Computed values

1. BeCd4Se5 in I-4, tetragonal: PBEsol+D3(BJ) calculated band-gap energy 1.02 eV
2. Cs2AgBiCl6 in P4/mmm, tetragonal, P4/mmm order with 67% unlike pairs: GW (G₀W₀@r2SCAN) (remark: doubtful: the k-mesh, or the interpolation on it, may be too coarse) calculated band-gap energy 1.04 eV [measured: Cs2AgBiCl6 (Fm-3m): optical gap 2.5 eV (from a Tauc plot for an indirect gap, at an unstated temperature, by diffuse reflectance, on a single crystal)]
3. VTe in Cmcm, orthorhombic, +2.4% uniaxial strain along [100], other dimensions held: DFT (LDA) calculated band-gap energy 0.00 eV
4. BiNb2Te3 in P-3m1: vdW-DF-cx calculated band-gap energy 0.00 eV
5. Cs2Hg2Br2I3Cl in Pm, monoclinic, +1.6% uniaxial strain along [001]: r2SCAN+D3(BJ) (remark: doubtful: the cell may not be fully relaxed) calculated band-gap energy 2.49 eV
6. Ga3AsTe3 in R3m, rhombohedral, at 6 GPa: DFT-HSE06 calculated band-gap energy 0.00 eV
7. Fe2Pt5Zn in I4/mmm, spins ferromagnetic: DFT-HSE06 calculated band-gap energy 0.00 eV
8. Pb2LaNbO6 in C2/m, monoclinic: DFT-HSE06 calculated band-gap energy 3.00 eV
9. CoAgPtNiAl4 in Pmmm, orthorhombic: PBEsol+DMFT calculated band-gap energy 0.00 eV
10. C3H12AlN in R3m, rhombohedral, at 1 GPa: HSE06+D3 calculated band-gap energy 6.76 eV
11. IrTi4Al5 in P4/mmm, tetragonal: DFT-PBEsol calculated band-gap energy 0.00 eV
12. Mg8TiSi3O16 in Pm, monoclinic: DFT-HSE06 calculated band-gap energy 6.47 eV